{"formula": "2H-CSi", "xc": "PBEsol", "remark": "without LO-TO splitting", "top optical phonon [cm⁻¹]": 826, "observed": "CSi (3-layer polytype, F-43m): highest zone-centre phonon = 795 cm⁻¹ (Raman)"}
{"formula": "Al₂RuTi", "sg": "F-43m", "xc": "PBEsol", "remark": "without LO-TO splitting", "top optical phonon [cm⁻¹]": 381}
{"formula": "GeI₂Sr₄Te", "sg": "P2/m", "case": "ε_[100] = -3%, uniaxial", "xc": "PET-OMAD-S (machine-learned potential)", "remark": "without LO-TO splitting", "top optical phonon [cm⁻¹]": 163}
{"formula": "NiSi", "sg": "Pmmn", "xc": "HSE06", "remark": "without LO-TO splitting", "top optical phonon [cm⁻¹]": 358, "observed": "NiSi (Pnma): highest zone-centre phonon = 398 cm⁻¹ (film, Raman scattering at room temperature)"}
{"formula": "AgLi₂Y₃", "sg": "P4/mmm", "xc": "PBEsol", "remark": "without LO-TO splitting", "top optical phonon [cm⁻¹]": 334}
{"formula": "YAlF6", "sg": "Fm-3m", "xc": "PBEsol", "remark": "without LO-TO splitting", "top optical phonon [cm⁻¹]": 648}
{"formula": "GeO₆SiSn", "sg": "P312", "xc": "MACE-MPA-0+D3(BJ) (machine-learned potential)", "remark": "without LO-TO splitting", "top optical phonon [cm⁻¹]": 771}
{"formula": "Cu₃GeIn₂", "sg": "P6/mmm", "xc": "MACE-MPA-0 (machine-learned potential)", "remark": "without LO-TO splitting", "top optical phonon [cm⁻¹]": 215}
{"formula": "ordered Sn₀.₅Ge₀.₅", "sg": "P-6m2", "xc": "r2SCAN", "remark": "without LO-TO splitting", "top optical phonon [cm⁻¹]": 253}
{"formula": "rock-salt GaTe", "sg": "Fm-3m", "case": "+1.5% biaxial strain in the (001) plane", "xc": "r2SCAN", "remark": "without LO-TO splitting", "top optical phonon [cm⁻¹]": 94, "observed": "unstrained GaTe (C2/m): highest zone-centre phonon = 284 cm⁻¹ (Raman scattering)"}
{"formula": "Li₃O₄V", "sg": "I-42m", "xc": "r2SCAN", "remark": "without LO-TO splitting", "top optical phonon [cm⁻¹]": 839, "observed": "Li3O4V (Pmn21): highest zone-centre phonon = 884 cm⁻¹ (powder, infrared absorption)"}
{"formula": "GaIrMg", "sg": "I4mm", "case": "under biaxial strain of +2% in the (001) plane", "xc": "PET-OMat-S (machine-learned potential)", "remark": "without LO-TO splitting", "top optical phonon [cm⁻¹]": 309}